Calculated properties

| Crystal | Symmetry | Case | Method | Formation energy per atom [eV per atom] | experimental value |
|---|---|---|---|---|---|
| Ba8As2S5 | I4/mmm | - | r2SCAN+rVV10 | -1.97 | - |
| MgPd3TlSb | #156 | - | r2SCAN+rVV10 | -0.42 | - |
| W3ReC4 | #25 | - | DFT (r2SCAN) | -0.12 | - |
| Pd5Cd | #12 | - | DFT (r2SCAN) | -0.18 | - |
| Cu2Ge3O8 | #12 | - | r2SCAN+U+rVV10 | -1.52 | - |
| WMoO6 | P21/m | - | r2SCAN+U+rVV10 | -1.98 | - |
| TaNCl2 | #12 | - | r2SCAN+rVV10 | -1.52 | - |
| AgCd3InTeSe4 | #8 | - | r2SCAN+rVV10 | -0.56 | - |
| LuMo(PO4)3 | #161 | - | DFT (r2SCAN) | -2.52 | - |
| NaNiCoO4 | #10 | NM calculation | r2SCAN+U+rVV10 | -1.21 | - |
| ordered Ba0.5Sr0.5Si2 | #62 | - | r2SCAN+rVV10 | -0.45 | - |
| HfNiP | #62 | - | DFT (r2SCAN) | -1.11 | - |
| Hf6Sn3C4 | #194 | - | DFT-PBEsol | -0.83 | - |
| ZrW2O8 | P213 | - | DFT (r2SCAN) | -2.66 | - |
| Pt8Ga2AlGe5 | #6 | - | OFR2 | -0.60 | - |
| MgCoPt2 | #139 | - | DFT (r2SCAN) | -0.47 | - |
| Ba3Bi2O8 | #166 | - | DFT (r2SCAN) | -1.92 | - |
| Sc5MgCu4 | P4/m | - | DFT (r2SCAN) | -0.21 | - |
| PbGe7O16 | P2 | - | hybrid DFT (HSE06) | -1.52 | - |
| Ba2SbF | #166 | - | r2SCAN+rVV10 | -2.15 | - |
| K2Pt2Zn3C6 | #164 | - | r2SCAN+rVV10 | -0.14 | - |
| K8Ba7Nb8TeS32 | #1 | - | DFT (r2SCAN) | -1.57 | - |
| WCrGe | #139 | - | DFT (r2SCAN) | 0.13 | - |
| Zr8Si8Sb3AsTe4 | Cmm2 | - | DFT (r2SCAN) | -0.76 | - |
| Ge31ReTe8Se24 | #160 | - | r2SCAN+rVV10 | -0.09 | - |
| Li4YMgN3 | #21 | - | DFT (r2SCAN) | -0.79 | - |
| PbSc4Hf2O12 | #1 | - | DFT (r2SCAN) | -3.36 | - |
| CsB2C4N | #38 | - | r2SCAN+rVV10 | -0.45 | - |
| TlGd4Al3Ta2O16 | #15 | - | r2SCAN+rVV10 | -3.39 | - |
| AlF3 | R-3 | - | DFT (r2SCAN) | -3.73 | AlF3 (R-3c): formation enthalpy -1510 kJ/mol, or -3.913 eV/atom (298 K, Kubaschewski thermochemical tables) |
| NaScZr2N4 | #166 | - | DFT-PBEsol | -1.63 | - |
| RaPdSi | Pnma | - | DFT (r2SCAN) | -0.62 | - |